Calculated properties

When a zinc-blende ZnS(110) slab (F-43m) (3.9 Å film) is calculated with PBEsol+D3, the IP is 6.20 eV. In the lab, it shows an ionisation energy of 7.5 eV ((110) face, photoemission).